r²SCAN gives Hf<sub>2</sub>Mn (space group No. 227) a site magnetic moment (max.) of 3.04 μB, a μ_0M_s of 0.00 T, an absolute value of the spin polarization at E<sub>F</sub> of 0.00 % and an energy change from FM to the most stable non-FM ordering of -120 meV per magnetic atom.

r²SCAN+rVV10 predicts that CaLaO<sub>2</sub>(O<sub>2</sub>) (space group No. 8) (remark: the magnetic order is undecided) has a site magnetic moment (max.) of 0.33 μB, a μ_0M_s of 0.13 T and an energy change from FM to the most stable non-FM ordering of 0.0 meV per magnetic atom.

r²SCAN gives LaCrGe<sub>3</sub> (space group No. 194) a site magnetic moment (max.) of 2.78 μB, a μ_0M_s of 0.00 T, an absolute value of the spin polarization at E<sub>F</sub> of 0.00 % and an energy change from FM to the most stable non-FM ordering of -58 meV per magnetic atom. Measurements on it find an ordered moment of 1.22 μB (hexagonal BaNiO3-type, for Cr, neutron diffraction) and a saturation moment per atom of 0.25 μB (hexagonal).

r²SCAN predicts that CaFeAl<sub>4</sub> (space group No. 51) has a site magnetic moment (max.) of 1.57 μB, a μ_0M_s of 0.00 T, an absolute value of the spin polarization at E<sub>F</sub> of 0.00 % and an energy change from FM to the most stable non-FM ordering of -12 meV per magnetic atom.